r2SCAN+rVV10 run on FrCaI3 (Cmcm) finished: volume per atom = 44 A^3/atom
r2SCAN+U fit to orders, Monte Carlo run on rubidium iron tetrafluoride (RbFeF4) (P4/mbm, no. 127), transition: Néel finished: T_N (fit to magnetic configurations) = 184 K [observed: RbFeF4 (phase not stated): Néel temperature 133.4 K]
HSE06 run on NaCaBi (F-43m, no. 216) finished: computed energy band gap = 1.5 eV
r2SCAN+U run on Tl2NiCl5 (P4/mmm) finished: volume per atom = 28 A^3/atom
r2SCAN run on Ca2NiH5 (Pmn21, no. 31) finished: magnetization M = 0.0 Bohr magnetons per atom
r2SCAN+U run on Ni7O8 (Cmmm, no. 65) finished: max. atomic moment = 1.68 μ_B, saturation magnetization = 0.33 T, spin polarization ratio at the Fermi energy (absolute value) = 100 %, min(E_non-FM) − EFM = -35 meV per magnetic atom
r2SCAN run on Ca7N10 (C2/m, no. 12) finished: volume per atom = 14 A^3/atom
HSEsol run on CsBiTe2 (R-3m, no. 166) finished: formation energy per atom = -0.7 eV/atom
r2SCAN+rVV10 run on KPt2Bi2 (P21/m, no. 11) finished: theoretical density = 11.08 g/cm^3, E_hull (compound itself excluded from the hull) = 8 meV per atom, cohesive energy per atom = 3.98 eV/atom, electronic density of states at the Fermi level N(EF) = 0.436 per eV per atom
r2SCAN+U run on FeTiO4 (I41md) finished: volume per atom = 10 A^3/atom
r2SCAN run on Cu4BeSe4 (P-42m, no. 111) finished: volume per atom = 18 A^3/atom
r2SCAN+rVV10 run on Cs4Co2Fe2O9 (P-3, no. 147) finished: theoretical density = 4.30 g/cm^3, E_hull (compound itself excluded from the hull) = 50 meV per atom, cohesive energy per atom = 4.45 eV/atom
PBE run on MgZnSi2O6 (C2/c, no. 15) finished: theoretical density = 3.53 g/cm^3, E_hull (compound itself excluded from the hull) = 17 meV per atom, cohesive energy per atom = 5.56 eV/atom
r2SCAN run on KSnS2 (C2/m, no. 12) finished: volume per atom = 26 A^3/atom [observed: KSnS2 (R-3m): volume 24.89 Å³/atom (diffraction)]
PBE run on NbMoBC (Cmcm) finished: volume per atom = 11 A^3/atom
r2SCAN run on Ta4WSi3 (I4/mcm, no. 140) finished: volume per atom = 15 A^3/atom
r2SCAN+rVV10 run on RbAlSi (P4/nmm) finished: modulus of rigidity (G) = 17.3 GPa, Young's modulus (Y) = 42.1 GPa
r2SCAN+rVV10 run on GdIBr (P-3m1, no. 164) finished: computed minimum direct band gap = 0.81 eV
r2SCAN run on KSrPd2Ge2 (P21, no. 4) finished: formation energy per atom = -0.5 eV/atom
r2SCAN+U run on CoCrF6 (P21/c, no. 14) finished: max. atomic moment = 3.10 μ_B, saturation magnetization = 0.00 T, min(E_non-FM) − EFM = -69 meV per magnetic atom
r2SCAN+rVV10 run on ordered CaBr0.5Cl1.5 (P42nm, no. 102) finished: magnetization M = 0.0 Bohr magnetons per atom
r2SCAN+rVV10 run on KSc2InSe4 (C2/m, no. 12) finished: theoretical density = 4.58 g/cm^3, E_hull (compound itself excluded from the hull) = 13 meV per atom, cohesive energy per atom = 4.47 eV/atom
HSE06, on r2SCAN+rVV10's cells run on tetragonal thallium indium selenide (I4/mcm, no. 140) finished: HSE06 band gap change under 1% in-plane tensile strain = 30 meV
r2SCAN run on CoZnAl2 (P4/mmm) finished: volume per atom = 13 A^3/atom